First-principles data

When the (010) surface of La5Ge2C2 (space group Pnma) is calculated with r2SCAN+rVV10, the surface energy is 0.95 J/m^2. When a (301)-oriented surface of MgZr2Ga2 (space group P4/mbm) is calculated with r²SCAN, the surface energy is 1.82 J/m^2. When Pd3Te2 (space group Ibam) is calculated with r²SCAN, the net magnetic moment μ is 0.00 μB per atom. We ran r2SCAN+rVV10 on K4MgBr6 (space group R-3c) and found that its ρ_calc is 3.15 g/cm³, its energy relative to competing phases is 0 meV per atom and its cohesive energy per atom is 3.22 eV/atom. We ran r²SCAN on NaCaRuGe2 (space group C2/m) and found that its average volume per atom is 21.1 Å3/atom. When a Li interstitial in Sr2Pt7Ga12 (space group P-6) is calculated with r²SCAN (remark: with the framework broken), the binding energy E_b of one inserted Li atom is -0.02 eV. We ran r²SCAN on DyFe2Al2B (space group P4/mmm) and found that its G is 89 GPa and its Young's modulus is 209 GPa. When Ca47VSn16O16 (space group I4/mmm) is calculated with r²SCAN, the ΔH_f is -1.78 eV/atom. When the neutral Cr vacancy in Cr5Rh (space group P4/mmm) is calculated with r²SCAN, the change in total cell magnetization due to one vacancy is -4.8 μ_B. When CuIn3Sb2Te2 (space group C2) is calculated with r2SCAN+rVV10, the net magnetic moment μ is 0.00 μB per atom. We ran GGA-PBEsol on Hf2CuSi4 (space group Cmcm) and found that its net magnetic moment μ is 0.00 μB per atom. We ran r²SCAN on Nb5Al3 (space group I4/mcm) and found that its ΔH_f is -0.31 eV/atom. When Al15Ge16VO48 (space group P312) is calculated with r²SCAN, the G is 75 GPa and the Young's modulus is 193 GPa. When a (0001)-oriented surface of WCo3 (space group P-6m2) is calculated with r²SCAN, the surface energy is 2.23 J/m^2. We ran HSE on TaNbO5 (space group Pnma) and found that its net magnetic moment μ is 0.00 μB per atom. We ran r²SCAN on Mn5Co (space group Cmmm) and found that its ΔH_f is -0.06 eV/atom. We ran r²SCAN on a (11-26)-oriented surface of Nb3N2 (space group R-3c) and found that its workfunction is 3.46 eV. When a (10-11)-oriented surface of MoCr7 (space group R-3m) (spin polarization neglected) is calculated with r²SCAN, the workfunction is 4.15 eV. We ran r²SCAN on HfTiSb (space group I4/mmm) and found that its net magnetic moment μ is 0.00 μB per atom. When a (010)-oriented surface of Tm2Ni2In (space group Cmmm) is calculated with the study of adsorption in the RPA (on RPBE's orbitals and structures), the energy of on-top CO relative to the most favourable alternative site in the random-phase approximation is 0.41 eV. When TiC (Fm-3m) is measured, the volume is 10.13 Å³/atom (diffraction). We ran r²SCAN on zinc-blende titanium carbide (space group F-43m) and found that its average volume per atom is 13.1 Å3/atom. We ran r²SCAN on Pt5ZnP (space group P4/mmm) and found that its average volume per atom is 15.0 Å3/atom. When Cs3AgTe2 (space group R-3c) is calculated with HSE, the theoretical direct band gap is 2.71 eV. When Ag2HgSnTe3S (space group P1) (elements: metals) is calculated with r2SCAN+rVV10, the formation energy E_f of the most favorable swap defect between two different elements is 0.16 eV.